DFT results

| formula | space group | system | observed | method | resistivity ρ at 300 K [μΩ-cm] |
|---|---|---|---|---|---|
| Ti2InC MAX phase | - | under an applied pressure of 7.5 GPa | Ti2InC (P63/mmc) at ambient pressure: resistivity = 20 μΩ cm (polycrystal, 295 K) | PBEsol | 10.2 |
| RhCuAl2 | P3m1 | in the unit cell of AgCuAl2 | - | PBEsol | 16.2 |
| B2 RuGa | - | under an applied pressure of 4.5 GPa | - | r2SCAN | 9.3 |
| breithauptite (NiSb) | P63/mmc | - | - | r2SCAN | 8.3 |
| AlB2-type ZrB2 | - | +1% (10-10) biaxial strain, out-of-plane dimension fixed | unstrained ZrB2 (P6/mmm): resistivity = 9.2 μΩ cm (298 K) | PBEsol | 5.2 |
| L12 ScGa3 | - | - | - | PBEsol | 12.2 |
| Ca3SiN | Pm-3m | - | - | PBEsol | 64.4 |
| Ti2HfCN2 | I4mm | - | - | PBEsol | 18.3 |
| gamma-CuTi-type ZrAg | - | under an applied pressure of 9 GPa | - | PBEsol | 12.4 |
| AlB2-type YB2 | P6/mmm | +2% uniaxial strain along [11-20], other dimensions held | unstrained YB2 (P6/mmm): resistivity = 39 μΩ cm (300 K) | r2SCAN | 15.9 |
| Al | Fm-3m | at 9 GPa | Al (Fm-3m) at ambient pressure: resistivity = 2.65 μΩ cm (bulk metal) | PBEsol | 1.7 |
| LaNi2P2 | I4/mmm | - | resistivity = 152 μΩ cm (polycrystal, 300 K, four-probe ac) | PBEsol | 23.1 |
| ZrVC2 | R-3m | - | - | r2SCAN | 59.7 |
| LaTe | P63/mmc | - | LaTe (NaCl type, Fm-3m): resistivity = 50 μΩ cm | PBEsol | 42.2 |
| alpha-Ti | P63/mmc | -0.8% biaxial strain in the (0001) plane | unstrained Ti (α, hcp, P63/mmc): resistivity = 42 μΩ cm (293 K) | PBEsol | 45.8 |
| fcc Ca | - | under biaxial strain of +2% in the (111) plane | unstrained Ca (Fm-3m): resistivity = 3.43 μΩ cm (293 K) | PBEsol | 8.7 |